Calculated properties

At the PBE level, WTa3O8 (space group Pmmm, no. 47) shows a volume of 11.9 Å³/atom. At the MACE-MPA-0 (machine-learned potential) level, ZnP4 (space group P41212, no. 92) (under uniaxial strain of -1.2% in the [100] direction) shows a volume of 18.3 Å³/atom. At the LDA level, 2H-GaAs shows a volume of 22.2 Å³/atom. When GaAs (F-43m) is measured, the volume is 22.59 Å³/atom (diffraction). At the PBEsol level, PdCu2AuSn2 (space group I4mm, no. 107) shows a volume of 17.0 Å³/atom. At the rev-vdW-DF2 level, Sb4NCl (space group P3m1, no. 156) shows a volume of 24.4 Å³/atom. At the optB86b-vdW level, SiGe7 (space group P3m1, no. 156) shows a volume of 23.4 Å³/atom. According to MACE-MPA-0 (machine-learned potential), NbMoRuCo (space group Pmmm, no. 47) has a volume of 14.6 Å³/atom. At the GFN1-xTB (tight binding) level, Ti3C2 (space group R3m, no. 160) ((0001) in-plane biaxial strain of +3%) shows a volume of 12.0 Å³/atom. According to PBEsol+D3, Mg4S3Te (space group P3m1, no. 156) has a volume of 24.8 Å³/atom. According to PET-OMat-S+D3(BJ) (machine-learned potential), Al3BN4 (space group Pm) (at 2 GPa) has a volume of 9.2 Å³/atom. At the PBE+D3(BJ) level, SbTaCl8 (space group P2) shows a volume of 28.6 Å³/atom. According to PBE, YTi2Ga2Sb (space group P4mm, no. 99) (pressure: 2 GPa) has a volume of 20.4 Å³/atom.